crystal, space group, case, theory, remark, result, experimental value
ScMn2B6, Immm, spins ferromagnetic, DFT (r2SCAN), -, DOS within ~0.4 eV of E_F 0.338 states/eV per atom; spin polarisation of the electronic states near the Fermi level -16.04 %; largest atomic spin magnetic moment 1.546 μ_B, -
Sc5GeSeS4, C2/m, +1.2% biaxial strain in the (010) plane, DFT (r2SCAN), -, lattice parameter a 12.05 Å; b 5.240 Å; unit cell dimension c 7.608 Å; calculated density 3.679 g/cm3; mean distance to the closest neighbouring atom 2.625 Å; smallest first-neighbour distance of selenium 2.654 Å, -
nickel oxide, I4/mmm, -, DFT (r2SCAN), not the ground state, cell volume per atom 9.2 Å3/atom, NiO (Fm-3m): volume 9.11 Å³/atom (diffraction)
Ti3Fe4Ga, P4/mmm, +3% equibiaxial strain in (001), PET-OMat-S (machine-learned potential), -, cell volume per atom 13.2 Å3/atom, -
GaAlBP3, Cm, -, hybrid DFT (HSE06), -, calculated electronic band gap 1.58 eV, -
InAl3BP5, Cm, -, SCAN, doubtful: it includes the strain energy of another functional's geometry, ΔE_f -0.47 eV atom⁻¹, -
Pb3ZnTaNbO9, P3m1, -, DD-PBE0, "doubtful: the step to a band edge, which was taken from another method's bands, may not hold here", calculated minimum direct band gap 4.371 eV, -
Cu3AsSeS3, Aem2, -, DFT (r2SCAN), -, cell volume per atom 18.9 Å3/atom, -
ScIn3AlN5, R3m, -, SevenNet-0 (machine-learned potential), -, elastic modulus C44 42.32 GPa; isotropic Poisson ratio (VRH) 0.326; polycrystalline longitudinal sound velocity 6.019 km s⁻¹; v_t (polycrystal) 3.056 km s⁻¹; elastic-constant Debye temperature T_D 416.1 K, -
Sb3Ga3N5As, P3m1, at 3 GPa, r2SCAN+D3(BJ), -, volume strain ε_V -6.359 %, -
NaMg2AlSeS3, Cm, -, hybrid DFT (HSE06), doubtful, orientationally averaged effective hole mass (harmonic average) 1.716 m_e, -
Co7Al, Fm-3m, -, DFT (r2SCAN), -, cell volume per atom 11.1 Å3/atom, -
SrCuO2, Cmcm, -1% uniaxial strain along [010], MACE-MPA-0 (machine-learned potential), -, E_strain 0.530 meV/atom; σ_uniaxial (tensile > 0) -1.222 GPa, -
triiron aluminide, I4/mmm, "(001) in-plane biaxial strain of -3%, no out-of-plane cell relaxation", DFT (PBEsol), -, DOS within ~0.2 eV of E_F 1.115 states/eV per atom; spin polarisation of the electronic states near the Fermi level 0.51 %; largest atomic spin magnetic moment 2.154 μ_B; average in-plane stress (tensile positive) -10.86 GPa, "unstrained Fe3Al (D03, Fm-3m): ordered moment 1.46 μB (for Fe, 298 K, A site, neutron diffraction)"
rhombohedral Se, R-3, at 1.5 GPa, vdW-DF3-opt2, doubtful, orientationally averaged effective hole mass (harmonic average) 0.278 m_e, "Se (trigonal, P3121) at ambient pressure: hole mass 1.4 m_e (density-of-states)"
Mn4CuTe8, F-43m, -, DFT (LDA), -, calculated electronic band gap 0.00 eV, -